Computed values

SevenNet-0 (machine-learned potential) run on In4P2AsSb (R3m) finished: energy of formation = -0.17 eV/atom
DFT (PBE) run on tetragonal lutetium nickel borocarbide (LuNi2B2C) (I4/mmm), (1 0 0) face, film thickness 5.2 Å finished: surface energy = 2.24 J/m2
PW91 run on tetragonal ordered PbTe0.5S0.5 (P4/mmm) finished: energy of mixing from PbTe and PbS in the Fm-3m structure = 82.55 meV/atom
DFT-LDA run on (11-20)-oriented hexagonal Nb2CO surface (P-6m2), film thickness 9.0 Å (remark: doubtful: it includes the strain energy of another functional's geometry) finished: surface energy = 3.05 J/m2
DFT (PBE) run on rhombohedral silver bifluoride (AgHF2) (R-3m), neutral vacancy on the F sublattice (VF), supercell of 52 atoms finished: mean outward shift of the defect site's first shell of neighbours = -0.055 Å, largest shift of a host atom = 0.682 Å
SevenNet-0 (machine-learned potential) run on orthorhombic Sr2Pd4BiAsP2 (Amm2) finished: elastic Debye temperature = 178.6 K
DFT-LDA run on tetragonal Na4MgTe2BrCl (I4mm) finished: hole mass (harmonic mean over directions) = 0.505 m_e, highest zone-centre vibration of the computed cell = 293.3 cm⁻¹
HSE03 run on (1 1 0)-oriented orthorhombic ordered Si1.5Ge0.5C surface (C2221), film thickness 9.1 Å finished: calculated band gap = 0.78 eV
r2SCAN meta-GGA run on tetragonal ordered Sc0.5Al0.5N (P4/mmm), neutral vacancy on the Sc sublattice (VSc), supercell of 32 atoms finished: mean outward shift of the defect site's first shell of neighbours = 0.042 Å, largest shift of a host atom = 0.074 Å
r2SCAN meta-GGA run on orthorhombic WNiSi (Amm2) finished: density of states within about 0.4 eV of the Fermi level = 0.559 states/eV per atom
r2SCAN+D3(BJ) run on monoclinic Mo4S4SeTe3 (Pm), neutral Se-on-Te antisite defect (SeTe) (site 3 of 3), supercell of 24 atoms finished: mean outward shift of the defect site's first shell of neighbours = -0.043 Å, largest shift of a host atom = 0.049 Å
DFT (PBEsol) run on (11-20)-oriented monoclinic ordered Ga0.4Al0.6As surface (Cm), film thickness 6.0 Å finished: ionization energy = 5.23 eV
HSE06@PBE run on monoclinic ordered Sn0.5Ge0.5Se (P21/m) finished: calculated smallest direct gap = 1.263 eV
PBEsol+D3(BJ) run on α-Sn (Fd-3m), (110) surface, 9.4 Å film, hydrogen-capped finished: electron affinity = 4.09 eV
MACE-MPA-0 (machine-learned potential) run on tetragonal VFe2Co (P4/mmm) finished: volume = 11.9 Å³/atom
DFT-LDA run on Nb4CP3 (P3m1), S substituting for P (site 3 of 6), 16.7% S finished: density of states within about 0.4 eV of the Fermi level = 0.465 states/eV per atom
GLLB-SC run on Cd6ZnHgSe8 (P1) finished: calculated band gap = 1.16 eV
r2SCAN meta-GGA run on (11-20)-oriented trigonal HgZnSeTe surface (P3m1), film thickness 4.3 Å finished: electron affinity = 3.38 eV
r2SCAN meta-GGA run on Zr2Nb3SiCN3 (Cm) finished: density of states within about 0.4 eV of the Fermi level = 0.353 states/eV per atom
HSE03 run on trigonal vanadium diselenide (VSe2) (P-3m1), nanosheet, 4-layer (remark: not the ground state; doubtful: this k-mesh is coarse for a metal) finished: work function = 5.25 eV; vs experiment: VSe2 (P-3m1): work function = 5 eV (film, 1 layer, 300 K, synchrotron photoemission)
GW (G0W0 from PBE) run on hexagonal LiO (P63/mmc) finished: calculated band gap = 5.06 eV; vs experiment: optical gap = 3.0 eV (powder, 295 K, UV/Vis diffuse reflectance)
DFT (PBEsol) run on trigonal selenium (P3221), neutral vacancy (VSe), relative to the pure elements, supercell of 27 atoms finished: defect formation energy = 1.34 eV
DFT (PBE) run on orthorhombic Rb2Pb2Cl3IBr2 (Pmm2) finished: hole mass (harmonic mean over directions) = 0.213 m_e
optB88-vdW run on hexagonal titanium monosulfide (TiS) (P-6m2), (11-20) face, film thickness 9.8 Å finished: density of states within about 0.2 eV of the Fermi level = 0.721 states/eV per atom
DFT (PBEsol) run on MoPt2Si3 (Pmc21), Al substituting for Si (next to 1 Mo, 5 Pt and 2 Si), 1 in 12 finished: lattice constant a = 3.487 Å, lattice constant b = 9.177 Å, lattice constant c = 5.473 Å, mean distance from the doped site to its 8 nearest neighbours = 2.617 Å, change in volume per atom = 0.440 %
r2SCAN meta-GGA run on TiMo2SiC4 (P3m1), Ta substituting for Mo (site 4 of 4), 25% Ta finished: density of states within about 0.4 eV of the Fermi level = 0.452 states/eV per atom
PBE0@PBE run on MgZn2S3, (010) film, about 12 Å thick ({110} on the underlying cubic axes) finished: electron affinity = 2.55 eV
GFN1-xTB (tight binding) run on cubic ordered Sn0.375Si0.625 (P-43m) finished: volume = 25.6 Å³/atom
PBE+D3(BJ) run on W2MoS4Se2 (Cm), sheet, 1 layer finished: mean distance to the nearest neighbour = 2.433 Å, height between the outermost atoms = 3.322 Å, lattice constant a = 3.199 Å, lattice constant b = 16.61 Å
DFT (PBE) run on MgZnO2 (R-3m), (11-20) surface, 9.1 Å film finished: electron affinity = 3.81 eV
DFT (PBE) run on (1 0 0)-oriented tetragonal Ti4O5 surface (I4/m), film thickness 13.3 Å finished: density of states within about 0.2 eV of the Fermi level = 0.452 states/eV per atom
DFT (PBE) run on (11-20)-oriented rhombohedral Ga5N2P2As surface (R3m), film thickness 7.2 Å (remark: doubtful: it includes the strain energy of another functional's geometry) finished: surface energy = 0.26 J/m2